Task: estimate the HSE06 result for Fe₂MnPd in Fm3̄m (at 5 GPa).
Answer: calculated band gap 0.00 eV

Q: What does GW (G0W0@r2SCAN) give for trigonal Li₂ZrF₆?
A: The calculated band gap is 11.09 eV.

Q: What does HSE06 give for ordered Si₀.₅Ge₀.₅ in Pnnm?
A: The calculated band gap is 1.14 eV.
As measured, Si0.5Ge0.5 (alloy, amorphous) has an optical gap of 1.43 eV (film, hydrogenated a-Si,Ge:H, about 50 at.% Ge, magnetron sputtered, Tauc plot).

Q: What does r2SCAN0 give for CH4 in I-43m?
A: The calculated band gap is 10.50 eV.

Task: estimate the HSE06 result for ZnSnHg4S2Se4 in Cm.
Answer: calculated band gap 1.15 eV

Q: What does HISS give for Cd₄Ag₄Bi₃Sb in I4mm?
A: The calculated band gap is 0.00 eV.

Q: What does r²SCAN give for Ta₃CoPd₂Ge₃ in Amm2?
A: The calculated band gap is 0.00 eV.

Task: estimate the evGW0@r2SCAN result for orthorhombic AgCNS in Pnnm (+2% uniaxial strain along [001]).
Answer: calculated band gap 4.00 eV
Experiment gives AgCNS (C2/c) a band gap of 3.4 eV (powder, nanostructure, diffuse reflectance).